DFT results

With DFT (PBEsol), we obtain for LiInTe2 [#156] a bulk modulus K of 24 GPa.

With SevenNet-l3i5 (machine-learned potential), we obtain for MnPtNi6 [#225] (+0.75% uniaxial deformation along [001]) an E(ε) − E(0) of 0.237 meV atom⁻¹ and a uniaxial stress σ (positive in tension) of 0.886 GPa.

Calculations on alpha-Na2MoO4 (biaxially strained by +0.75% in the (111) plane) with PET-MAD-S 1.6 (machine-learned potential) yield an E(ε) − E(0) of 0.434 meV atom⁻¹ and an average in-plane stress (tensile positive) of 0.706 GPa.

With DFT (PBEsol), we obtain for Ag2SiO3 [#63] (remark: doubtful: the cell is unstable against strain in DFT) a bulk modulus K of 73 GPa.

Calculations on TiMo4Te6Se4 [#156] with r2SCAN+rVV10 (remark: doubtful: the average over energy may be far from the value at the Fermi level itself, and can even change the other way) yield a N(E) within ~0.4 eV of EF of 0.499 states/eV per atom.

Calculations on GaYSb2 [#156] with DFT (PBE) yield a lowest q = 0 optical phonon frequency ν_opt (minus sign if imaginary) of 20.60 1/cm.

Calculations on Pb2SeS [#115] (in the unit cell of Hg2SeS) with DFT (PBEsol) yield a N(E) within ~0.2 eV of EF of 0.274 states/eV per atom and a ⟨vF⟩ of 4.748 10⁵ m/s.

With PBE+U, we obtain for Sr2TiSnO6 [P4/mmm] (at 4 GPa) a cell volume per atom of 12.8 A^3/atom.

Calculations on Sc7AlN8 [#12] with PET-OMat-S (machine-learned potential) yield an enthalpy of formation of -1.84 eV per atom.

Calculations on LuNi9Si4 [I4/mcm] with DFT (PBE) yield a net magnetization of 0.00 μB per atom.

Calculations on CdZnCl4 [#10] with r2SCAN meta-GGA yield a calculated minimum direct band gap of 4.341 eV.

Calculations on CdZnSiO4 [#74] with SevenNet-0 (machine-learned potential) yield an isotropic shear modulus μ (Hill approximation) of 58.93 GPa and a Hill Young's modulus EH of 155.9 GPa.

With DFT (PBEsol), we obtain for MgAg2In [Fm-3m] a cell volume per atom of 18.5 A^3/atom.

With SevenNet-l3i5 (machine-learned potential), we obtain for SrCaCu2O4 [#123] (remark: without LO-TO splitting) a top zone-centre optical mode of 527 1/cm.

Measurements on HgTe (zinc blende, F-43m) find a highest zone-centre phonon of 116 cm⁻¹ (film, 1.5 K, resonant Raman scattering). Calculations on wurtzite HgTe with DFT-LDA (remark: without LO-TO splitting) yield a top zone-centre optical mode of 142 1/cm.

Experimentally, GaAlO3 (alloy, R-3c) has a band gap of 6.45 eV (film, XPS energy-loss onset). Calculations on GaAlO3 [#146] (biaxially strained by +3% in the (0001) plane) with DFT (PBE) yield a calculated band-gap energy of 3.32 eV.

With DFT (PBEsol), we obtain for Ca2TiSnO6 [I4/m] a crystal density of 4.822 g/cm^3, an avg. NN distance rNN of 2.052 angstrom, a unit cell dimension a of 5.456 angstrom, a unit cell dimension c of 7.932 angstrom and an average nearest-neighbor distance at the 12-coordinate Ca site of 2.771 angstrom.

Calculations on In2GaAlP4 [#160] with SevenNet-l3i5 (machine-learned potential) yield an enthalpy of formation of -0.35 eV per atom.

In experiments on unstrained InN (wurtzite, P63mc), the band gap is 0.7 eV (298 K, approximate). With DFT (PBEsol), we obtain for rock-salt InN [#225] (in the unit cell of HfN) a calculated minimum direct band gap of 1.917 eV.

Calculations on Ir2Ni2SiGe3 [#6] (at 4 GPa) with DFT (PBEsol) yield a maximum distance from Ge to its first-shell neighbors of 2.798 angstrom and a change in cell volume of -2.091 %.

Experimentally, unstrained MnTe (P63/mmc) has a volume of 25.70 Å³/atom (300 K, diffraction). Calculations on MnTe [#63] (-1% uniaxial deformation along [010]) with MACE-MPA-0 (machine-learned potential) (remark: doubtful: it relaxed to a cell whose proportions differ from the given one's by over 8%) yield a cell volume per atom of 23.9 A^3/atom.

Calculations on Fe6AgNi [#187] with EAM (force field) yield a bulk modulus K of 112 GPa.

Calculations on Hf4S7Se [#160] with PET-OMAD-S (machine-learned potential) yield an enthalpy of formation of -1.56 eV per atom.

With r2SCAN meta-GGA, we obtain for MnSe [#225] a net magnetization of 2.50 μB per atom.